At the DFT (r2SCAN) level, RuPd2Si4 (space group R-3m, No. 166) shows a calculated band gap of 0.0 eV.

According to WC, LiPd2In (space group Fm-3m, No. 225) has a mean density of states in a window of roughly ±0.2 eV centred on E_F of 0.425 states/eV per atom and an average Fermi velocity of 7.330 10⁵ m/s.

At the hybrid DFT (HSE06) level, AgCuAuSn (space group Pmmm) (remark: doubtful: it includes the strain energy of another functional's geometry) shows a heat of formation of 0.0 eV per atom.

According to rVV10, C5H3Cl2HgI2As (space group C2/c) has a heat of formation of -0.1 eV per atom.

At the DFT-PBEsol level, MoCo (space group Pm-3m, No. 221) (with the lattice vectors of TiCo) shows a calculated band gap of 0.0 eV.

According to hybrid DFT (HSE06), LiAgWO4 (space group I-4, No. 82) has a calculated band gap of 4.2 eV.

According to DFT (r2SCAN), cubic perovskite barium bismuthate (under 8 GPa pressure) has a volume per atom of 16 Å³ per atom. Experimentally, BaBiO3 (C2/m) at ambient pressure has a volume of 16.35 Å³/atom (diffraction).

At the MS0 level, NiPd3 (space group Cmmm) (remark: doubtful: the cell isn't fully relaxed) shows a net magnetic moment μ of 0.5 μB per atom.

According to rVV10, C6H3Cl2NO2 (space group P2_1/m, No. 11) (under 6 GPa pressure) (remark: doubtful: two programs disagree under rVV10) has an effective mass of electrons of 2.21 m₀.

According to DFT (r2SCAN), PdIn2F5 (space group P4/mmm) (-1% biaxial strain in the (001) plane) has an index of refraction n for 193 nm light of 1.019 and an imaginary refractive index (193 nm) of 1.286.

At the GFN1-xTB (tight binding) level, germanium carbide (space group R3m, No. 160) shows a calculated E_g^dir of 3.607 eV.

According to DFT-PBEsol, Sc4N2Se3 (space group C2/m) has a volume per atom of 19 Å³ per atom.

At the r2SCAN+D3(BJ) level, W3Se4STe (space group Cm, No. 8) (under 1 GPa pressure) shows a distance from Te to its farthest first-shell neighbor of 2.710 Å and a volume change of -2.196 %.

According to MGGAC, Ti2Hf2O7 (space group C2/m, No. 12) (with the lattice vectors of Lu2Hf2O7) has a net magnetic moment μ of 0.2 μB per atom.

According to PET-OMAD-S+D3(BJ) (machine-learned potential), C4HAs5 (space group P21/c) has a Hill-averaged shear modulus G_H of 32.47 GPa, a Young's modulus (Voigt–Reuss–Hill average) of 75.56 GPa and a ν_H of 0.163.

At the DFT (r2SCAN) level, YSc3O6 (space group R-3, No. 148) shows an effective mass of electrons of 1.39 m₀.

According to DFT (r2SCAN), CrIr (space group P4/mmm) (remark: doubtful: a missing or small moment may come from starting with too little spin, or none) has a D_calc of 15.73 g cm⁻³, a mean NN distance of 2.620 Å, a unit-cell parameter a of 2.655 Å, a lattice parameter c of 3.656 Å and a ⟨d⟩ from the Cr site to its 12 NNs of 2.632 Å.

According to rev-vdW-DF2, GaBNSb (space group P3m1) has a volume per atom of 16 Å³ per atom.

According to PET-OMAD-S+D3(BJ) (machine-learned potential), Sb2SnTeSe4 (space group P1, No. 1) has a heat of formation of -0.1 eV per atom.

At the PBEsol+DMFT level, MnNiZn6 (space group I4/mmm, No. 139) (under 6 GPa pressure) shows a largest paramagnetic-state d-shell local moment at long times of 1.839 μ_B, a largest instantaneous d-electron local moment of 2.526 μ_B and a quasiparticle mass renormalization of 2.761.

According to DFT-PBEsol, Sr4Sb2S (space group I4/mmm, No. 139) (remark: without LO-TO splitting) has a highest-frequency Γ mode without LO–TO splitting of 345 1/cm.

At the PET-OMat-S (machine-learned potential) level, FePt3Ni4 (space group Immm) (remark: without LO-TO splitting) shows a highest-frequency Γ mode without LO–TO splitting of 244 1/cm.

At the DFT-PBEsol level, Zr2O (space group P-3m1, No. 164) (with the lattice vectors of Ti2O) shows a mean density of states in a window of roughly ±0.2 eV centred on E_F of 0.557 states/eV per atom and an average Fermi velocity of 3.931 10⁵ m/s.

According to HSEsol, Co6Mg3Al2Si (space group Immm) (at 4.5 GPa) has a volume per atom of 11 Å³ per atom.

According to HISS, YMnFeGe2 (space group I-4m2, No. 119) has a calculated band gap of 0.0 eV.

At the MN12-SX level, YbCo2Ga2 (space group I4/mmm, No. 139) (-3% (001) biaxial strain) (remark: 4f levels left out) shows a calculated band gap of 0.0 eV.

At the DFT (r2SCAN) level, RuNiAl (space group P3m1, No. 156) (remark: doubtful) shows a bulk modulus B of 190 GPa.

At the hybrid DFT (HSE06) level, mercuric sulfide (space group R3m, No. 160) shows a calculated band gap of 0.4 eV. When HgS (red HgS, P3121) is measured, the band gap is 2.1 eV.

According to DFT (r2SCAN), Mo3Mg (space group Pm-3n, No. 223) has a D_calc of 8.217 g cm⁻³, a mean NN distance of 2.582 Å, a unit-cell parameter a of 5.015 Å and a ⟨d⟩ from the Mg site to its 12 NNs of 2.804 Å.

At the M06-2X level, Hf4ZrTiN4O6 (space group Cm, No. 8) (under 6 GPa pressure) shows an E_onset (α = 10 μm⁻¹) of 6.811 eV, a reflectivity at 589 nm of 11.56 %, an index of refraction n for 589 nm light of 2.030, an imaginary refractive index (589 nm) of 0.000, an index of refraction n for 193 nm light of 2.491 and an imaginary refractive index (193 nm) of 0.000.

According to DFT (r2SCAN), MnFe2Al4 (space group R-3m) has a mean density of states in a window of roughly ±0.4 eV centred on E_F of 0.521 states/eV per atom and a maximum local spin moment of 3.501 μ_B.

According to MACE-MPA-0 (machine-learned potential), La3Hg3Bi4 (space group I-43d, No. 220) has a lowest zone-centre optic mode frequency (negative when imaginary) of 16.31 1/cm.